DFT results

compound  space group  case  functional  volume per atom [Å^3/atom]  experiment
BaO₆Sc₂Sn  R32  at 16 GPa  PET-OMat-S (machine-learned potential)  12.5  -
Co3In4Ga3  Im-3m  -  DFT (PBE)  18.2  -
Ir₃O₈Ti  Cmmm  +2% uniaxial strain along [001]  SevenNet-0 (machine-learned potential)  11.0  -
BrCl₃Na₄  Pm3̄m  -  DFT (PBE)  24.1  -
AgBrClLi  P3m1  +3% biaxial strain in the (10-10) plane  PBE+D3(BJ)  25.0  -
Ge₄Si₃Sn  P3m1  +0.5% biaxial strain in the (11-20) plane  DFT (PBEsol)  23.2  -
AuSbSn₂Te₅  P3m1  -  DFT (PBE)  30.6  -
CuScO2  P-6m2  at 2.5 GPa  DFT (PBE)  12.2  CuScO2 (P63/mmc) at ambient pressure: volume 12.77 Å³/atom (100 K, diffraction)
MgO₈Re₄  R3̄m  -  DFT (PBEsol)  11.0  -
Hf2TiNiSi8  Pm  +3% biaxial strain in the (001) plane  PET-OMat-S (machine-learned potential)  15.8  -
Au₂CuSn₃  C2/m  -2.4% biaxial strain in the (100) plane  PET-MAD-S 1.6 (machine-learned potential)  21.0  -
PtCuAl4  Cmmm  at 6 GPa  DFT (r2SCAN)  16.0  -
MnFePt6  P4/mmm  +2% biaxial strain in the (001) plane  PET-OMat-S (machine-learned potential)  15.2  -
Ba₄BiSb  Cmcm  -  DFT (PBE)  45.5  -
Cu₃HfO₄  P2/m  at 1.5 GPa  DFT (PBEsol)  12.0  -
BNi₂  I4/mcm  -  DFT (PBE)  8.8  volume 8.82 Å³/atom (diffraction)